Simulation summary

* reedmergnerite (NaSi$_{3}$BO$_{8}$), (100) surface: band alignment in G0W0 (on r2SCAN's bands) G₀W₀ ionization energy (IE) of the lowest-energy facet 9.99 eV, electron affinity χ at the G_0W_0 level 0.88 eV
* HgIn$_{2}$SnP$_{4}$ (P$\bar{4}$2m, #111): PBEsol bulk modulus 66 GPa
* ZrRu$_{2}$Si$_{2}$ (Pbca, #61), no spin: r2SCAN mean atomic volume 14.8 Å3/atom
* CsTi2W5Si14N28 (Pm): r2SCAN bulk modulus 79 GPa
* Sc$_{3}$Zr$_{2}$Ni$_{5}$Sn$_{5}$ (Imm2, #44): r2SCAN crystal density 6.95 g/cm^3, formation energy with respect to competing phases 11 meV atom⁻¹, cohesive energy per atom 4.85 eV atom⁻¹, density of states at the Fermi level 0.79 per eV per atom
* BaScThZrN$_{4}$ (P2/m, #10): r2SCAN crystal density 7.57 g/cm^3, cohesive energy per atom 6.19 eV atom⁻¹, density of states at the Fermi level 0.27 per eV per atom
* Ni$_{2}$Cu$_{5}$Sn$_{4}$Sb$_{4}$ (P$\bar{3}$m1, #164): r2SCAN formation enthalpy -0.04 eV atom⁻¹
* ReAl$_{6}$ (Cmcm, #63): r2SCAN theoretical band gap E$_{g}$ 0.00 eV; vs experiment: band gap 0 eV (a metal, no gap)
* Rb$_{2}$Ga$_{7}$Te (R$\bar{3}$m, #166): r2SCAN+rVV10 crystal density 4.53 g/cm^3, formation energy with respect to competing phases 18 meV atom⁻¹, cohesive energy per atom 2.89 eV atom⁻¹, density of states at the Fermi level 0.20 per eV per atom
* Mn2Fe3 (C2/c): r2SCAN (remark: 45% if the elements aren't told apart) area fraction of the dominant facet family in the Wulff shape 25 %
* Mg3WN4 (Pmn21): HSE06 theoretical band gap E$_{g}$ 4.44 eV
* CeTe$_{2}$O$_{6}$ (P2$_{1}$/c, #14): r2SCAN theoretical band gap E$_{g}$ 1.70 eV